Calculated properties

## Ga5P2As2Sb (I-4m2)
LDA results
remark: without LO-TO splitting
highest optical phonon frequency at Γ: 357 cm⁻¹

## BiSb3S2Te4 (R3m)
PET-OMat-S+D3(BJ) (machine-learned potential) results
remark: without LO-TO splitting
highest optical phonon frequency at Γ: 216 cm⁻¹

## beta-AlLi (Fd-3m), +0.75% biaxial strain parallel to (001)
revPBE results
remark: without LO-TO splitting
highest optical phonon frequency at Γ: 383 cm⁻¹

## AlTlLi2 (Fm-3m)
vdW-DF2 results
remark: without LO-TO splitting
highest optical phonon frequency at Γ: 265 cm⁻¹

## zinc-blende CdTe (F-43m)
r²SCAN results
remark: without LO-TO splitting
highest optical phonon frequency at Γ: 137 cm⁻¹
experiment: highest zone-centre phonon = 141 cm⁻¹ (Raman scattering)

## WSSe (R3m), -0.75% biaxial strain parallel to (0001)
GFN1-xTB (tight binding) results
remark: without LO-TO splitting
highest optical phonon frequency at Γ: 422 cm⁻¹
experiment: WSSe (P3m1): highest zone-centre phonon = 422 cm⁻¹ (film, 1 layer, 10 K, Raman)

## Cs2Sn2Cl3Br3 (P-4m2)
MACE-MPA-0 (machine-learned potential) results
remark: without LO-TO splitting
highest optical phonon frequency at Γ: 211 cm⁻¹

## ZnBeS2 (P3m1), +1.5% biaxial strain parallel to (0001)
GGA-PBE results
remark: without LO-TO splitting
highest optical phonon frequency at Γ: 546 cm⁻¹

## hexagonal close-packed Ru, +2.25% biaxial strain parallel to (0001)
r²SCAN results
remark: without LO-TO splitting
highest optical phonon frequency at Γ: 265 cm⁻¹

## CdSnO3 (R32), +3% biaxial strain in the (0001) plane, other dimensions held
r²SCAN results
remark: without LO-TO splitting
highest optical phonon frequency at Γ: 589 cm⁻¹

## CdHgZn2S4 (P3m1), -1% biaxial strain in the (0001) plane
GGA-PBE results
remark: without LO-TO splitting
highest optical phonon frequency at Γ: 323 cm⁻¹

## In2PN (R3m)
GGA-PBE results
remark: without LO-TO splitting
highest optical phonon frequency at Γ: 467 cm⁻¹

## HgMgSe2 (R3m)
GGA-PBEsol results
remark: without LO-TO splitting
highest optical phonon frequency at Γ: 270 cm⁻¹

## Au2Ti (I4/mmm), +0.8% biaxial strain parallel to (001)
r²SCAN results
remark: without LO-TO splitting
highest optical phonon frequency at Γ: 222 cm⁻¹

## antiperovskite Cr3GaN (Pm-3m)
r²SCAN results
remark: without LO-TO splitting
highest optical phonon frequency at Γ: 695 cm⁻¹

## GaIn3N3As (P3m1), sheared by +4.5% between the [0001] and [11-20] axes
r²SCAN results
remark: without LO-TO splitting
highest optical phonon frequency at Γ: 553 cm⁻¹